| Formula | Symmetry | System | Method | Remark | Result | expt. |
|---|---|---|---|---|---|---|
| PdPtTiY | F-43m, cubic | in the unit cell of YScPtPd | BLYP | - | average DOS within approximately ±0.2 eV of the Fermi level 1.342 states/eV per atom; average electron speed at the Fermi level 2.623 10⁵ m/s | - |
| InNbTi | I4mm, tetragonal | - | r2SCAN+SOC | - | average DOS within approximately ±0.2 eV of the Fermi level 1.118 states/eV per atom; average electron speed at the Fermi level 2.482 10⁵ m/s | - |
| SnZnAu2Te4 | I-42m, tetragonal | - | HSE06 | - | average DOS within approximately ±0.2 eV of the Fermi level 0.033 states/eV per atom | - |
| AlMo | Pmma, orthorhombic | - | MS-PBEl | - | average DOS within approximately ±0.2 eV of the Fermi level 0.574 states/eV per atom; average electron speed at the Fermi level 5.036 10⁵ m/s | - |
| Co4RhZr | F-43m, cubic | - | LDA | - | average DOS within approximately ±0.2 eV of the Fermi level 1.416 states/eV per atom; spin polarisation in the vicinity of the Fermi level -65.03 %; maximum atom-resolved spin moment 1.424 Bohr magnetons | - |
| Y2HfN | Immm | - | v2-sregTM | - | average DOS within approximately ±0.2 eV of the Fermi level 0.749 states/eV per atom; average electron speed at the Fermi level 2.762 10⁵ m/s | - |
| Nb2TaZrN4 | P3m1, trigonal | - | HSE06 | - | average DOS within approximately ±0.2 eV of the Fermi level 0.155 states/eV per atom | - |
| CuAsSe | P-3m1, trigonal | - | PBEsol | - | average DOS within approximately ±0.2 eV of the Fermi level 0.302 states/eV per atom | - |
| NbMo2Se2Te4 | P3m1 | -1.5% biaxial strain in the (0001) plane | rVV10 | - | average DOS within approximately ±0.2 eV of the Fermi level 0.604 states/eV per atom; E_strain 4.826 meV/atom; average of the two in-plane principal stresses (tension taken as positive) -2.163 GPa | - |
| ordered Mg0.5Zn0.5Sc | P4mm, tetragonal | - | PBEsol | - | average DOS within approximately ±0.2 eV of the Fermi level 1.105 states/eV per atom; average electron speed at the Fermi level 2.845 10⁵ m/s; Hill-averaged shear modulus GH 36.97 GPa; polycrystalline Young's modulus (Hill) 91.50 GPa; elastic stiffness coefficient c11 94.69 GPa; elastic stiffness coefficient c12 29.78 GPa | - |
| CoFeRe | P3m1, trigonal | - | WC | - | average DOS within approximately ±0.2 eV of the Fermi level 1.208 states/eV per atom; average electron speed at the Fermi level 3.197 10⁵ m/s; spin polarisation in the vicinity of the Fermi level -11.52 %; maximum atom-resolved spin moment 1.947 Bohr magnetons | - |
| NiAs-type CrSe | P63/mmc | - | r2SCAN+rVV10 | not the ground state | average DOS within approximately ±0.2 eV of the Fermi level 0.355 states/eV per atom; average electron speed at the Fermi level 3.430 10⁵ m/s; spin polarisation in the vicinity of the Fermi level 97.36 %; maximum atom-resolved spin moment 3.843 Bohr magnetons | ordered moment 2.9 μB (powder, for Cr, in the basal plane, neutron diffraction) |
| HfIrCu | Cmcm | -0.75% biaxial strain in the (010) plane | SCAN+rVV10 | - | average DOS within approximately ±0.2 eV of the Fermi level 0.534 states/eV per atom | - |
| rock-salt ZrC | Fm-3m | +1.5% biaxial strain in the (110) plane | MS2 | - | average DOS within approximately ±0.2 eV of the Fermi level 0.142 states/eV per atom; E_strain 9.005 meV/atom; average of the two in-plane principal stresses (tension taken as positive) 7.349 GPa | - |
| Mg3Zn2 | P-3m1 | - | HSEsol+SOC | - | average DOS within approximately ±0.2 eV of the Fermi level 0.198 states/eV per atom | - |
| Ru5TaSi4 | P4/mmm, tetragonal | +1.5% biaxial strain in (110), no Poisson relaxation | GAM | - | average DOS within approximately ±0.2 eV of the Fermi level 0.396 states/eV per atom; average of the two in-plane principal stresses (tension taken as positive) 9.135 GPa | - |